DFT results

With HSE06@PBE, we obtain for trigonal Cd3SSe2 (space group P3m1, No. 156) a calculated energy band gap of 1.3 eV.
With LDA, we obtain for a sheet of H4MgCdO4 (+1% biaxial strain in its plane) a calculated energy band gap of 2.5 eV.
Calculations on HfGeSi2O8 (space group I-4m2) with HSE03 yield a calculated energy band gap of 2.7 eV.
Calculations on a sheet of ordered In0.5Ga0.5S (both in-plane lattice constants changed by -1%) with HSE06 yield a calculated energy band gap of 3.3 eV.
Calculations on rhombohedral LaBiFe2O6 (space group R3, No. 146) with GGA-PBEsol yield a calculated energy band gap of 0.0 eV. In experiments on LaBiFe2O6 (orthorhombic perovskite, Pnma), the band gap is 2.17 eV (ceramic, UV-Vis-NIR diffuse reflectance).
Calculations on rhombohedral zinc tin nitride (space group R-3m, No. 166) (lattice parameters set to ZnGeN2 values) with GGA-PBE yield a calculated energy band gap of 1.4 eV.
Calculations on tetragonal lanthanum niobate (space group P-4m2, No. 115) with GW (G0W0@PBE) yield a calculated energy band gap of 2.3 eV. Experiment gives LaNbO4 (C2/c) an optical gap of 4.35 eV (from a fit that allows for excitons, at an unstated temperature, by diffuse reflectance, on a powder).
With PW91, we obtain for monoclinic HFeO2 (space group C2/c, No. 15) a calculated energy band gap of 0.3 eV.
Calculations on monoclinic SiWO5 (space group Pm, No. 6) (under biaxial strain of +1.5% in the (001) plane, other dimensions fixed) with HSE06@PBE yield a calculated energy band gap of 4.2 eV.
With HSE06, we obtain for CdZnO2 (space group R-3m) a calculated energy band gap of 1.5 eV.
With HSE06, we obtain for trigonal ordered Si0.25Ge0.75 (space group P3m1, No. 156) a calculated energy band gap of 0.8 eV.
Calculations on trigonal LiCAF (space group P312, No. 149) with GGA-PBE yield a calculated energy band gap of 7.6 eV. Measurements on LiCaAlF6 (P-31c) find a band gap of 12.65 eV (single crystal, synchrotron VUV reflection and luminescence excitation spectra).
Calculations on trigonal ordered Mo0.75W0.25S1.25Se0.75 (space group P3m1, No. 156) with HSE06@PBE yield a calculated energy band gap of 1.0 eV.
With PBE+D3(BJ), we obtain for hexagonal AlB7P8 (space group P-6m2, No. 187) (pressurized to 3 GPa) a calculated energy band gap of 0.0 eV.
Calculations on a sheet of ordered As2S1.5Se1.5 with HSE06@PBE yield a calculated energy band gap of 1.5 eV.
Calculations on cubic perovskite lead hafnate with PBEsol+U yield a calculated energy band gap of 2.4 eV. As measured, PbHfO3 (perovskite, Pbam) has a band gap of 3.4 eV (optical measurement).
Calculations on monoclinic CdMnS2 (space group Cm, No. 8) (uniaxial strain ∥ [010]: -2.4%) with mBJ (remark: doubtful) yield a calculated energy band gap of 2.4 eV. In the lab, unstrained Mn0.5Cd0.5S (alloy) shows an optical gap of 2.24 eV (powder, direct-gap plot, (αhν)^2, diffuse reflectance Tauc plot).
With GGA-PBEsol, we obtain for VNb2CN2 (space group C2) (on the lattice of TaNb2CN2) a calculated energy band gap of 0.0 eV.
With GGA-PBEsol, we obtain for monoclinic ordered Ta0.4Nb0.6As (space group C2/m, No. 12) (pressurized to 12 GPa) a calculated energy band gap of 0.0 eV.
With SCAN, we obtain for B2 LuAu (space group Pm-3m) (-2% biaxial strain in the (111) plane) a calculated energy band gap of 0.0 eV. Measurements on unstrained LuAu (CsCl type, Pm-3m) find a band gap of 0 eV (a metal, no gap).
Calculations on trigonal HfNbP2 (space group P-3m1, No. 164) (P-3m1-ordered, unlike-pair fraction 25%) with GGA-PBE yield a calculated energy band gap of 0.0 eV.
Calculations on tetragonal SrC2 (space group I4/mmm) (-1.5% uniaxial strain along [110]) with HSE06@PBE yield a calculated energy band gap of 2.9 eV.
Calculations on a sheet of Cr3CoS4Br4 (uniaxial ε = -1.2% along the shortest lattice translation) with HSE06 yield a calculated energy band gap of 1.0 eV.
With GGA-PBEsol, we obtain for Sn2GeSi (space group R3m) (-3% uniaxial strain along [0001]) a calculated energy band gap of 0.0 eV.
With r²SCAN, we obtain for BaMn2Bi2 (space group I4/mmm) (+3.6% biaxial strain in the (100) plane) a calculated energy band gap of 0.4 eV.
Calculations on monoclinic Cu2IrAg (space group C2/m, No. 12) with LDA yield a calculated energy band gap of 0.0 eV.
Calculations on hexagonal Ru9Rh (space group P-6m2, No. 187) ((0001) biaxial strain, ε = -1.2%) with r²SCAN yield a calculated energy band gap of 0.0 eV.
Calculations on trigonal HfSnS2Se2 (space group P3m1, No. 156) (under biaxial strain of -4.5% in the (0001) plane, other dimensions fixed) with PBEsol0 yield a calculated energy band gap of 1.4 eV.
Calculations on trigonal Ge3SSeTe (space group P3m1, No. 156) (lattice parameters set to Sn3SSeTe values) with GGA-PBEsol yield a calculated energy band gap of 0.8 eV.
Calculations on SnSi5C6 (space group Cm) with HSE06@PBE yield a calculated energy band gap of 1.8 eV.
Calculations on tetragonal KNaMgF4 (space group I4mm, No. 107) ((001) biaxial strain, ε = -1.2%) with HSE06@PBE yield a calculated energy band gap of 8.5 eV.
Calculations on Pb2OTe (space group P-4m2) with HSE06 yield a calculated energy band gap of 0.0 eV.